First-principles data

compound  space group  case  lab value  theory  remark  calculated band gap [eV]
KLiTa2O6  R32  -  -  PBEsol  -  2.57
Mo$_3$S$_5$Te  -  two-dimensional structure  -  HSE06@PBE  -  2.09
CuAu-ordered GaAs$_{0.5}$P$_{0.5}$  -  (001)-plane biaxial strain: -4.5%  unstrained GaAs0.5P0.5 (alloy, F-43m): band gap = 2.0 eV (300 K)  PBE0@PBE  -  1.99
orthorhombic ordered WS$_{0.5}$Se$_{1.5}$  No. 31  under +1.8% shear between [100] and [010]  -  HSE06@PBE  doubtful: the k-points may have missed a band edge, or a crossing of bands  1.43
hexagonal In$_2$NP  No. 187  -  -  HSE06  -  0.00
Na2Mg5Sn3  I4/mmm  +0.75% biaxial strain in the (001) plane  -  PBEsol  -  0.00
CaPb5SnGeO2  Amm2  -  -  LDA  -  0.00
GeCrTe$_3$  -  two-dimensional structure, strained +0.8% along both in-plane axes  -  PBEsol  -  0.29